compound	space group	system	functional	remark	result	experiment
monoclinic Ca3PbS4	P2_1/m, #11	-	DFT-r2SCAN	-	volume 24.1 Å³ per atom	-
NiAs-type PtSn	P63/mmc	-	DFT-r2SCAN	-	shear modulus 48 GPa; Young's modulus 130 GPa	-
tetragonal ZnGa2GeN4	I-4, #82	-	DFT-r2SCAN	-	volume 11.3 Å³ per atom	-
monoclinic MgTi2O2(PO4)2	P2_1/c, #14	-	r2SCAN+rVV10	-	net magnetic moment 0.00 μB per atom	-
orthorhombic CdGe11Se12	Pmc2_1, #26	-	r2SCAN+rVV10	-	volume 24.0 Å³ per atom	-
Ba2SrLa5Ir2Ga10	R-3m	-	r2SCAN+rVV10	-	bulk modulus 47 GPa	-
triclinic Mg46N31H3	P1, #1	(1-11) slab	DFT-r2SCAN	may be polar	surface energy 1.16 J/m²	-
Heusler Fe2TiSi	-	-	DFT-PBEsol	-	bulk modulus 251 GPa	-
orthorhombic Ca4AlSi3	Imm2, #44	-	DFT-r2SCAN	-	net magnetic moment 0.00 μB per atom	-
monoclinic Zn2(NH2)F3	P2_1/m, #11	-	derived from HSE06, and from the study of self-trapping (r2SCAN+rVV10, with the carrier's self-interaction removed), with any spin-orbit correction	-	computed band gap, with any spin-orbit shift, less the depth of the self-trapped hole's level 2.39 eV	-
orthorhombic CaO3	Aea2, #41	-	r2SCAN+rVV10	-	net magnetic moment 0.00 μB per atom	-
orthorhombic TaGaSi	Cmcm, #63	(101) slab	DFT-r2SCAN	-	surface energy 1.70 J/m²	-
orthorhombic NaRh2O4	Pmmn, #59	-	DFT-r2SCAN	-	shear modulus 35 GPa; Young's modulus 93 GPa	-
trigonal Y15Ge32	P321, #150	-	DFT-r2SCAN	-	volume 21.9 Å³ per atom	-
orthorhombic GaSnTaO6	Pbcn, #60	-	DFT-r2SCAN	-	depth of the self-trapped electron's level 0.53 eV; electron self-trapping energy 0.12 eV	-
tetragonal Ti2WPb	P4/nmm, #129	-	DFT-PBEsol	-	volume 19.2 Å³ per atom	-
rhombohedral NaHfTi2N4	R3m, #160	(0001) slab	DFT-r2SCAN	-	surface energy 1.14 J/m²	-
BaPt4P6	R-3	-	DFT-HSE06	-	computed band gap 1.33 eV	-
tetragonal NdEuON	P4/mmm, #123	-	DFT-r2SCAN	-	shear modulus 86 GPa; Young's modulus 211 GPa	-
tetragonal zinc aluminum telluride	I-4, #82	-	DFT-r2SCAN	-	density 4.81 g/cm³; energy above competing phases -15 meV/atom; cohesive energy 3.11 eV/atom	density 4.95 g/cm³ (defect chalcopyrite, structure assignment uncertain)
orthorhombic GeSiTe	Cmcm, #63	-	DFT-HSE06	-	computed band gap 0.17 eV	-
rhombohedral Zr3Hg2C2	R-3m, #166	-	DFT-r2SCAN	-	bulk modulus 126 GPa	-
tetragonal MoPt	P4/nmm, #129	spin-unpolarized	DFT-r2SCAN	-	volume 15.4 Å³ per atom	-
YNb3Se6	P6322	-	DFT-r2SCAN	-	volume 22.9 Å³ per atom	-
cubic Rh2Th2O7	Fd-3m, #227	-	r2SCAN+U	-	bulk modulus 211 GPa	-
monoclinic Al2Te2S	Cc, #9	-	r2SCAN+rVV10	-	formation energy -0.74 eV per atom	-
tetragonal SrLaCrO4	I4mm, #107	-	r2SCAN+U	-	volume 13.3 Å³ per atom	-
monoclinic KNaBa7Al12O24Te	Pm, #6	-	DFT-r2SCAN	-	bulk modulus 83 GPa	-
triclinic Sr6Ti4IrNbV12O48	P-1, #2	-	DFT-HSE06	-	computed band gap 2.08 eV	-
tetragonal potassium tetrasilicate	P-42_1m, #113	-	r2SCAN+rVV10	-	volume 16.8 Å³ per atom	K2Si4O9 (P63/m): volume 12.00 Å³/atom (diffraction)
monoclinic Ga33O47	Pm, #6	-	DFT-r2SCAN	-	computed band gap 0.00 eV	-
orthorhombic CuAsTe	Pnma, #62	(100) slab	RPBE	on (100), next to Cu and Te	barrier to splitting gaseous O2 in RPBE 1.05 eV	-